- TmAgTe2 [Pmc21]: r2SCAN+rVV10 mean atomic volume 32.5 Å^3/atom
- Ca2ZnMn3N4 [P3m1]: r2SCAN+rVV10 mean atomic volume 12.4 Å^3/atom
- cubic SrF2 [Fm-3m]: r2SCAN0 mean atomic volume 16.0 Å^3/atom [experiment: volume = 16.26 Å³/atom (diffraction)]
- rhombohedral NaAsF6 [R-3]: r²SCAN mean atomic volume 13.6 Å^3/atom